DFT results

According to DFT (PBEsol), rhombohedral Na6InAuS4 (R-3, rhombohedral) has a calculated min. direct gap of 1.039 eV.

According to AM05, cubic Li2CuGe (F-43m, cubic) has a D(E) averaged from about 0.2 eV below to about 0.2 eV above EF of 0.254 states/eV per atom and a mean Fermi velocity ⟨vF⟩ of 9.493 10⁵ m/s.

At the r²SCAN+D3(BJ) level, a freestanding sheet of Ga6TeSe2S3 (uniaxial ε = +1.6% along the shortest lattice translation) (remark: doubtful) shows an EA of 4.06 eV.

At the GFN1-xTB (tight binding) level, SiSn (F-43m) shows a relative energy vs. the R3m polymorph of 103.3 meV atom⁻¹.

According to PET-MAD-S 1.6 (machine-learned potential), InSc4Al2N7 (I4mm) has a cell volume per atom of 10.7 Å³ per atom.

According to DFT (PBEsol), Cd2Mg2S3Te (Pmmm) has a D(E) averaged from about 0.2 eV below to about 0.2 eV above EF of 0.086 states/eV per atom.

According to DFT (LDA), Ti5AlI2 (I4/mmm) (-1% uniaxial strain along [001]) has a strain energy Es of 0.338 meV atom⁻¹ and a longitudinal stress in uniaxial tension (+) or compression (−) of -0.495 GPa.

At the SevenNet-0 (machine-learned potential) level, Cu3Au-type TiPt3 (remark: without LO-TO splitting) shows a maximum zone-center phonon frequency (no LO-TO splitting) of 130 cm^-1.

According to DFT (PBEsol), tetragonal RuIrCuAg (P4mm, tetragonal) has an ab-plane ρ × λ of 8.205 10⁻¹⁶ Ω m² and a product of resistivity and electron mean free path along the c direction of 17.06 10⁻¹⁶ Ω m².

At the DFT (LDA) level, RbMgF3 (Pm-3m) (remark: doubtful) shows a directionally averaged hole effective mass (harmonic mean) of 2.288 m₀.

According to DFT (PBE), monoclinic Bi2RuFeO6 (Cm, monoclinic) has a ΔEf of -1.01 eV/atom.

According to DFT (PBEsol), NbW2VSi5 (Cm) has a ΔEf of -0.35 eV/atom.

At the PBE+D3 level, tetragonal Cs2NaBiI6 (P4/mmm, tetragonal) (P4/mmm atomic arrangement with 33% mixed pairs) shows a cell volume per atom of 48.1 Å³ per atom.

Experimentally, Ag (Fm-3m) has a volume of 17.05 Å³/atom (293 K, diffraction). At the EAM (force field) level, 3C-elemental silver shows a cell volume per atom of 17.1 Å³ per atom.

According to DFT (r2SCAN), tetragonal Sc2TaVO8 (I-4, tetragonal) ((001) plane strained biaxially by -2%) has a direction-averaged in-plane stress σip (positive for tension) of -8.979 GPa.

According to DFT (PBEsol), orthorhombic Mg2ZnO3 (Pmmm, orthorhombic) has a static εr of 13.8.